DFT results

- Pr2Mg5Bi5 in R-3m, no. 166: DFT (r2SCAN) (remark: 4f levels left out) theoretical energy band gap 0.00 eV
- Li2SeBr6 in R-3, no. 148: G0W0 with spin-orbit coupling theoretical energy band gap 3.76 eV
- SrZn2Sb2 in Pnma, no. 62: hybrid DFT (HSE06) theoretical energy band gap 0.64 eV; vs observed: SrZn2Sb2 (P-3m1): band gap 0.27 eV (polycrystal, thermal gap from the Seebeck maximum)
- Sc3Ti3Al2Ge2 in Pmm2, no. 25: DFT (PBE) theoretical energy band gap 0.00 eV
- AgCSO3F3 in R3, no. 146: hybrid DFT (HSE06) theoretical energy band gap 5.45 eV
- Cs2AlF7 in P4/mmm: DD-r2SCANH with spin-orbit coupling theoretical energy band gap 7.33 eV
- Cd(OH)2·H2O in Cm, no. 8: r2SCAN+D4 theoretical energy band gap 2.96 eV
- 3R-MoTe2: hybrid DFT (HSE06) theoretical energy band gap 1.28 eV; vs observed: MoTe2 (P63/mmc): band gap 0.85 eV (ionic gate spectroscopy)
- AlBS3 in C2/m, no. 12: hybrid DFT (HSE06) theoretical energy band gap 1.98 eV
- PbMnO3 in Fd-3m, no. 227: hybrid DFT (HSE06) theoretical energy band gap 0.00 eV
- NaTlTc2O8 in I-4, no. 82: DFT (r2SCAN) theoretical energy band gap 2.38 eV
- CoPtO3 in R3c, no. 161: r2SCAN+U theoretical energy band gap 1.22 eV
- ThGeI6 in P-31c, no. 163: hybrid DFT (HSE06) theoretical energy band gap 2.78 eV
- Ti7N3 in R3m: DFT (r2SCAN) theoretical energy band gap 0.00 eV
- CuAuBr4 in P31m, no. 157: r2SCAN+D4 theoretical energy band gap 0.46 eV
- CaIn2Se4 in Fd-3m: hybrid DFT (HSE06) theoretical energy band gap 1.84 eV
- Ba4FeTaO8 in Cmmm: r2SCAN+U theoretical energy band gap 2.17 eV
- RbMn3CrS4 in P2, no. 3: DFT (r2SCAN) theoretical energy band gap 1.17 eV
- La3AgGeS7 in P63: hybrid DFT (HSE06) theoretical energy band gap 2.81 eV; vs observed: band gap 2.5 eV (hexagonal)
- CdB6O10 in C2, no. 5: hybrid DFT (HSE06) theoretical energy band gap 5.66 eV
- Pb2MgTeO6 in R3, no. 146, start: r²SCAN: GW (G0W0 from r2SCAN) theoretical energy band gap 4.62 eV
- Y6RuI10 in P-1: hybrid DFT (HSE06) theoretical energy band gap 0.68 eV
- YTa2B3 in Cmcm, no. 63, non-spin-polarized: DFT (PBE) theoretical energy band gap 0.00 eV
- W4CoNiB4 in Pmmm: DFT (r2SCAN) theoretical energy band gap 0.00 eV
- TiCoBe4 in Cmmm, no. 65: DFT (r2SCAN) theoretical energy band gap 0.00 eV
- K2Sr(O2)2 in P-4m2: hybrid DFT (HSE06) theoretical energy band gap 3.40 eV
- CsLuZn3Te5 in R3m: DFT (r2SCAN) theoretical energy band gap 1.53 eV
- Mg(OH)2·H2O in Cm, no. 8: vdW-DF-cx theoretical energy band gap 4.02 eV
- Li3P7 in R3m: hybrid DFT (HSE06) theoretical energy band gap 2.62 eV
- KCd4P3 in R-3m, no. 166: hybrid DFT (HSE06) theoretical energy band gap 0.62 eV
- KCaSb in P63/mmc: DFT (r2SCAN) theoretical energy band gap 0.81 eV
- CaSiB2O6 in P1, no. 1: hybrid DFT (HSE06) theoretical energy band gap 7.13 eV